Calculated properties

compound	space group	experimental value	theory	volume [Å³ per atom]
LuOI	P4/nmm	volume = 22.80 Å³/atom (293 K, diffraction)	r2SCAN+rVV10	22.5
KTlCl4	I41/a	volume = 30.33 Å³/atom (diffraction)	r²SCAN	30.8
hexagonal WRe2B3	P-62m, #189	-	r²SCAN	10.8
tetragonal Mn3Co6Sn2As	I4/mmm, #139	-	r²SCAN	12.7
tetragonal CuGa2AsTe2	I-4m2, #119	-	HSE	26.0
orthorhombic Mn6Au2Sn	Fmmm, #69	-	r²SCAN	16.1
inverse spinel NiIn2S4	Imma, #74	-	r²SCAN	20.9
tetragonal RhAcN	P42/mmc, #131	-	r²SCAN	19.4
Sc2Ir	I4/mcm	-	r²SCAN	20.1
α-Cs3Sb2Cl9	P-3m1	Cs3Sb2Cl9 (P321): volume = 33.68 Å³/atom (diffraction)	GGA-PBE	36.1
orthorhombic Cs2VO3	Cmcm, #63	-	r2SCAN+U+rVV10	18.9
monoclinic KSi2As2	C2/m, #12	-	r²SCAN	24.8